DFT results

Ag1 Lu2 Sn1 [Fm-3m, No. 225], with the lattice vectors of Y2AgSn by r²SCAN-L → density of states N(E) averaged over approximately EF ± 0.2 eV 0.959 states/eV per atom, ⟨vF⟩ 3.514 10⁵ m/s
Mo1 P2 [C2/m, No. 12], (001)-plane biaxial strain: +3%, cell clamped out of plane by HISS → density of states N(E) averaged over approximately EF ± 0.2 eV 0.147 states/eV per atom, strain energy 36.74 meV atom⁻¹, mean biaxial stress (tension positive) 12.89 GPa
Cd2 Ni3 Si1 [R-3m, No. 166] by DFT-LDA → density of states N(E) averaged over approximately EF ± 0.2 eV 0.388 states/eV per atom
Pd5Zn2Cu [I4/mmm], on the lattice of Pd5Au2Cu by HSE06 hybrid DFT (remark: doubtful) → density of states N(E) averaged over approximately EF ± 0.2 eV 0.488 states/eV per atom
Rh3 Sb1 Zn2 [P-3m1, No. 164] by BEEF-vdW → density of states N(E) averaged over approximately EF ± 0.2 eV 0.600 states/eV per atom
Sr2Mg2PdPtSi4 [C222], +2.25% biaxial strain in the (100) plane, other dimensions held by DFT-LDA → density of states N(E) averaged over approximately EF ± 0.2 eV 0.325 states/eV per atom, strain energy 12.88 meV atom⁻¹, mean biaxial stress (tension positive) 4.610 GPa
C1 O2 V6 [P-31m, No. 162], with the lattice vectors of Ti6CO2 by DFT (PBEsol) → density of states N(E) averaged over approximately EF ± 0.2 eV 0.905 states/eV per atom
Fe2Co3Ni [C2/m] by WC → density of states N(E) averaged over approximately EF ± 0.2 eV 0.852 states/eV per atom, spin polarisation of the electronic states near the Fermi level -62.60 %, maximum local spin moment 2.576 Bohr magnetons
Ti2TaMoC4 [P2/m] by HSE06 hybrid DFT → density of states N(E) averaged over approximately EF ± 0.2 eV 0.272 states/eV per atom
D03 Fe3Si, under uniaxial strain of -0.8% in the [001] direction by DFT (PBEsol) → density of states N(E) averaged over approximately EF ± 0.2 eV 0.902 states/eV per atom, ⟨vF⟩ 2.061 10⁵ m/s, spin polarisation of the electronic states near the Fermi level 13.37 %, maximum local spin moment 2.483 Bohr magnetons, strain energy 0.404 meV atom⁻¹, uniaxial stress (+ tensile, − compressive) -1.420 GPa; vs expt.: unstrained Fe3Si (Fm-3m): ordered moment = 1.2 μB (for Fe)
Al4 Cu1 La2 Pd1 [Amm2, No. 38] by r2SCAN meta-GGA → density of states N(E) averaged over approximately EF ± 0.2 eV 0.390 states/eV per atom
Rh3 Ti1 [Pm-3m, No. 221], under uniaxial strain of +3% in the [111] direction by BEEF-vdW → density of states N(E) averaged over approximately EF ± 0.2 eV 1.002 states/eV per atom, ⟨vF⟩ 3.797 10⁵ m/s, strain energy 14.35 meV atom⁻¹, uniaxial stress (+ tensile, − compressive) 10.77 GPa